Benchmark for SrBiO2Br (Cmcm)

Volume: measured: 20.88 Å³/atom (diffraction) | calculated: HSE06 21.41 Å³/atom; SevenNet-l3i5 (machine-learned potential) 22.19 Å³/atom; PET-OMat-S+D3(BJ) (machine-learned potential) 21.01 Å³/atom; LDA 20.09 Å³/atom; rev-vdW-DF2 21.11 Å³/atom; r2SCAN 21.27 Å³/atom; PBE 22.1 Å³/atom; HSE06+D3 20.01 Å³/atom; r2SCAN+rVV10 20.69 Å³/atom; HSEsol 20.42 Å³/atom; MACE-MPA-0 (machine-learned potential) 22.16 Å³/atom; PBEsol 20.64 Å³/atom; vdW-DF3-opt2 20.89 Å³/atom; r2SCAN+SOC 21.25 Å³/atom